Task: estimate the PW91 result for fcc gold (under 2 GPa).
Answer: cell volume per atom 18.0 Å^3/atom
Measurements on Au (Fm-3m) at ambient pressure find a volume of 16.96 Å³/atom (diffraction).

Q: What does rVV10 give for Cd3 O8 Sn5 in P4mm, no. 99?
A: The cell volume per atom is 20.3 Å^3/atom.